Simulation summary

crystal & symmetry & method & result & observed \\
\hline
Cs2KVF6 & I4/mmm & PBE & volume 19.5 Å³/atom & Cs2KVF6 (Fm-3m): volume = 18.51 Å³/atom (diffraction) \\
BePO3F & R3 & r2SCAN & magnetic moment 0.00 μB/atom & - \\
RbLiMoO4 & P213 & r2SCAN & density 3.15 g/cm³; energy above competing phases -9 meV/atom; cohesive energy 5.07 eV/atom & - \\
Sr2CrO3 & Immm & r2SCAN+U & calculated band gap 1.58 eV & - \\
Cs2PdI2Cl4 & I4/mmm & r2SCAN+rVV10 & density 4.43 g/cm³; energy above competing phases -26 meV/atom; cohesive energy 2.94 eV/atom & - \\
SbXeF9 & P1 & r2SCAN+D4 & formation energy -1.64 eV/atom & - \\
Ba2BiNbO6 & I4/m & HSE06 & calculated band gap 3.28 eV & Ba2BiNbO6 (double perovskite, R-3): band gap = 2.8 eV (film, 300 K, UV-vis-NIR absorption) \\
Fe5O(OH)3F6 & P1 & r2SCAN+U & calculated band gap 1.14 eV & - \\
LaReOs3As12 & R-3 & r2SCAN & calculated band gap 0.00 eV & - \\
Cs2AgFeCl6 & Cm & r2SCAN+U+rVV10 & formation energy -1.51 eV/atom & - \\
TcNiSi & Pnma & r2SCAN & formation energy -0.49 eV/atom & - \\
K3Cr4F12 & R-3 & HSE06+D3 & formation energy -2.92 eV/atom & - \\